Computed values

LaMg₂Sr in P4/mmm by PBEsol → density of states within about 0.2 eV of the Fermi energy 0.939 states/eV per atom, Hill shear modulus 17.86 GPa, Young's modulus E in the Hill approximation 44.03 GPa, elastic stiffness c11 38.95 GPa, elastic stiffness c12 25.82 GPa, elastic stiffness c13 18.49 GPa
PtSi in P4/nmm by r2SCAN → atomic volume 14.5 A^3/atom; vs expt.: PtSi (Pnma): volume = 14.79 Å³/atom (diffraction)
Ag₂CuPt₅ in I4/mmm by r2SCAN+SOC (remark: doubtful: the k-mesh, or the interpolation on it, may be too coarse) → density of states within about 0.2 eV of the Fermi energy 0.693 states/eV per atom
CNSn₂Zr₄ in P3̄m1 by r2SCAN → atomic volume 17.7 A^3/atom